DFT results

- HfNiSi (space group F-43m): DFT (PBEsol) (remark: without LO-TO splitting) highest zone-center phonon frequency 307 cm-1
- Li4NH (space group I41/a), biaxially strained by +2% in the (100) plane, cell otherwise fixed: DFT (PBE) calculated smallest direct gap 2.341 eV
- BaFe2PBi (space group I4mm): DFT (PBEsol) net magnetic moment 0.06 μB/atom
- CaCdPF (space group P4/nmm): DFT (PBE) bulk modulus 56 GPa
- AuMnSi (space group F-43m): SevenNet-l3i5 (machine-learned potential) formation energy 0.14 eV/atom
- CuPt-ordered Ga2PAs (space group R3m): B3LYP (remark: doubtful: it includes the strain energy of another functional's geometry) energy relative to the P-4m2 order 1.487 meV/atom
- CoTiF6 (space group Fm-3m), (001) biaxial strain, ε = -4.5%: DFT (PBEsol) (remark: not the ground state) density of states within about 0.2 eV of the Fermi level 0.693 states/eV per atom, spin polarisation near the Fermi level -100 %, largest spin moment on one atom 2.507 μB, energy relative to the unstrained cell 53.29 meV/atom, mean in-plane stress, positive in tension -15.38 GPa
- SnMoS4 (space group P-6m2), (0001) biaxial strain, ε = +2%: PET-OMat-S+D3(BJ) (machine-learned potential) energy relative to the unstrained cell 10.50 meV/atom, mean in-plane stress, positive in tension 4.221 GPa
- ordered Sc0.5In0.25Al0.25N (space group P3m1): DFT (PBE) volume 13.9 Å³/atom
- α-CaF2, under +6.75% shear between [001] and [110]: r2SCAN meta-GGA lowest optical phonon at the zone centre (negative if imaginary) 229.4 cm⁻¹, mean electronic relative permittivity 2.193, long-wavelength refractive index (mean over directions) 1.481; vs experiment: unstrained CaF2 (Fm-3m): electronic permittivity = 2.05; unstrained CaF2 (fluorite, Fm-3m): refractive index = 1.433 (at 589 nm)
- TlInNP (space group R3m), at 1.5 GPa: DFT-LDA volume 20.4 Å³/atom
- ordered Sn0.5Ge0.25Si0.25 (space group R3m): DFT (PBEsol) formation energy 0.17 eV/atom
- RuTe2 (space group Pa-3): AM05 (remark: without LO-TO splitting) highest zone-center phonon frequency 237 cm-1; vs experiment: highest zone-centre phonon = 247 cm⁻¹ (single crystal, 80 K, far-infrared reflectance peak)
- W2MoO9 (space group Cmmm): PET-OMat-S (machine-learned potential) volume 15.5 Å³/atom
- Ba3HfSn2O9 (space group P4/mmm), lattice fixed to that of Sr3HfSn2O9: HSE06@PBE calculated band gap 3.84 eV
- CuIn2SnO6 (space group P-6m2), (0001) biaxial strain, ε = -1%: r2SCAN meta-GGA density of states within about 0.2 eV of the Fermi level 0.092 states/eV per atom, spin polarisation near the Fermi level -52.15 %, largest spin moment on one atom 0.735 μB, energy relative to the unstrained cell 2.035 meV/atom, mean in-plane stress, positive in tension -2.578 GPa
- ZrO2 (space group P42/nmc), uniaxial [001] strain of +2.4%, laterally clamped: RPBE lowest optical phonon at the zone centre (negative if imaginary) 48.34 cm⁻¹
- ZrTaCN (space group R3m), (0001) biaxial strain, ε = +4.5%: r2SCAN+rVV10 density of states within about 0.2 eV of the Fermi level 0.322 states/eV per atom, mean Fermi velocity 7.311 10⁵ m/s, energy relative to the unstrained cell 75.30 meV/atom, mean in-plane stress, positive in tension 21.97 GPa
- Zr4AlN3 (space group P63/mmc): DFT (PBEsol) volume 13.9 Å³/atom
- Co2Si (space group P63/mmc), 3 GPa: LAK density of states within about 0.2 eV of the Fermi level 0.702 states/eV per atom
- Mg2ZnO3 (space group I4/mmm): DFT (PBE) volume 9.8 Å³/atom
- HfZr2SiO8 (space group I-4): DFT (PBE) calculated band gap 4.22 eV
- AlWN2 (space group P-6m2): WC density of states within about 0.4 eV of the Fermi level 0.351 states/eV per atom
- LaLu2TiO6 (space group P3m1): DFT (PBE) volume 13.0 Å³/atom